| Compound | Symmetry | System | Theory | Remark | Result | experimental value |
|---|---|---|---|---|---|---|
| tetragonal Al-Hf-Bi compound AlHfBi | P4/nmm | at the lattice parameters of MgHfBi | r2SCAN | - | avg. NN distance rNN 2.985 Å; average Al-site bond length (9 nearest neighbors) 3.038 Å | - |
| Hg3Zn2Se5 | R3m | - | LDA | doubtful: it includes the strain energy of another functional's geometry | formation energy -0.34 eV per atom | - |
| trigonal Ru-Ir-Ag compound RuIr2Ag | P3m1 | - | TASK | - | D(E) averaged from about 0.2 eV below to about 0.2 eV above EF 1.091 states/eV per atom; mean Fermi speed 3.657 10⁵ m/s | - |
| monoclinic Cs2CaCd2S4 (cesium calcium cadmium sulfide) | C2/m | +2.4% uniaxial strain parallel to [100] | r2SCAN | - | a-axis length 16.44 Å; length of lattice vector b 4.213 Å; c-axis lattice parameter 8.121 Å; crystallographic density Dx 4.095 g/cm^3; avg. NN distance rNN 2.791 Å; shortest center-to-vertex distance in the Cd coordination polyhedron 2.476 Å | - |
| lime (CaO) | - | biaxial ε∥ = -1.6%, (111) plane | HSE06 | - | theoretical direct band gap 5.620 eV | unstrained CaO (NaCl structure, Fm-3m): smallest direct gap 6.88 eV (2 K, at X) |
| orthorhombic ordered AlAs0.25Sb0.75 | Pmm2 | - | rMS-RPBEl | doubtful | hole eff. mass (directional harmonic avg.) 0.218 mₑ | - |
| BaSb2O6 | P4/mmm | - | MACE-MPA-0 (machine-learned potential) | - | V/N 14.7 Å3/atom | BaSb2O6 (P-31m): volume 15.59 Å³/atom (294 K, diffraction) |
| tetragonal ZrNbGe2Sb2 | P4mm | biaxial ε∥ = -1%, (001) plane | r2SCAN | - | theoretical band-gap energy 0.00 eV | - |
| orthorhombic ordered BaZn2Al0.5Ga0.5Sn | Amm2 | - | HSE06 | - | formation energy -0.39 eV per atom | - |
| rhombohedral Pd-Zn compound Pd3Zn | R-3m | - | PBEsol | - | D(E) averaged from about 0.4 eV below to about 0.4 eV above EF 0.871 states/eV per atom | - |
| chalcopyrite magnesium silicon diphosphide | - | +0.75% [100]/[001] shear strain | r2SCAN | without LO-TO splitting | ω_max(Γ) 481 cm^-1 | - |
| tetragonal ordered Ca2LaAl0.5In0.5O | I4/mmm | - | LDA (VWN) | - | D(E) averaged from about 0.2 eV below to about 0.2 eV above EF 0.282 states/eV per atom | - |
| tetragonal Ba2Ag2SeTeF2 | P4mm | biaxial ε∥ = -1.5%, (100) plane | r2SCAN | without LO-TO splitting | ω_max(Γ) 260 cm^-1 | - |
| tetragonal Mg-Pt-Au compound Mg3Pt2Au | P4/mmm | +1.5% biaxial strain parallel to (110), zero out-of-plane strain | HSE06 | - | theoretical band-gap energy 0.00 eV | - |
| rhombohedral Cu2WBr6 (copper tungsten bromide) | R-3 | - | rVV10+SOC | doubtful: a missing or small moment may come from starting with too little spin, or none | net magnetization 0.00 Bohr magnetons per atom | - |
| WHfNbO6 | P312 | - | PBEsol | doubtful: the cells may be in different spin or electronic states, so their differences needn't come from the stated change | avg. NN distance rNN 2.006 Å | - |
| tetragonal Ru-Ir-Ni-Al compound Ru2IrNi2Al5 | P4mm | - | SCAN | - | D(E) averaged from about 0.2 eV below to about 0.2 eV above EF 0.387 states/eV per atom | - |
| tetragonal SrCa2NAs | P4/mmm | - | PET-OMAD-S+D3(BJ) (machine-learned potential) | without LO-TO splitting | ω_max(Γ) 361 cm^-1 | - |
| Ca6Mg2O | Fm-3m | - | LDA | - | lowest zone-centre optic mode frequency (negative when imaginary) 40.27 cm^-1 | - |
| zinc-blende indium monophosphide | F-43m | - | HSE06 | - | theoretical band-gap energy 1.39 eV | band gap 1.35 eV (300 K) |
| cubic Mo-Ni-Al compound MoNiAl2 | Fm-3m | - | HSE03 | - | theoretical band-gap energy 0.00 eV | - |
| orthorhombic Ta2TiWSi4 (tantalum titanium tungsten silicide) | Pmm2 | - | PET-OMAD-S (machine-learned potential) | - | V/N 15.0 Å3/atom | - |
| tetragonal CaRhP (calcium rhodium phosphide) | I4_1md | - | r2SCAN | - | V/N 19.0 Å3/atom | - |
| W2Mo2S7Se | P3m1 | - | rVV10 | - | formation energy -0.88 eV per atom | - |
| monoclinic CaPtAs2O8 | C2/m | biaxial ε∥ = +1%, (001) plane | HSE06 | - | theoretical band-gap energy 3.25 eV | - |
| cubic K2HgTe (potassium mercury telluride) | Fm-3m | - | PET-OMat-S+D3(BJ) (machine-learned potential) | - | bulk modulus B0 17 GPa | - |
| rhombohedral RbClF2 | R-3m | - | PBEsol | - | formation energy -1.74 eV per atom | - |
| AgPdAl2 | Fm-3m | - | PBEsol | doubtful | mean Fermi speed 12.62 10⁵ m/s | - |
| monoclinic TiY3N4 (titanium yttrium nitride) | Pm | - | PBEsol | - | D(E) averaged from about 0.2 eV below to about 0.2 eV above EF 0.331 states/eV per atom; G_VRH 46.80 GPa; Young's modulus E in the Hill approximation 126.2 GPa; Hill-averaged Poisson ratio 0.349; longitudinal sound velocity vl (polycrystalline) 6.341 km s⁻¹; polycrystalline transverse sound velocity 3.057 km s⁻¹ | - |
| tetragonal Nb-Rh-Zn compound NbRh2Zn | I4/mmm | - | WC | - | V/N 14.5 Å3/atom | - |
| tetragonal CaRhAlSi2 (calcium rhodium aluminum silicide) | I-4m2 | - | HSE06 | - | lowest zone-centre optic mode frequency (negative when imaginary) 134.7 cm^-1 | - |
| tetragonal CuAgHgSnS4 | I-4 | +2.25% biaxial strain parallel to (001), zero out-of-plane strain | PBEsol | - | lowest zone-centre optic mode frequency (negative when imaginary) 38.33 cm^-1 | - |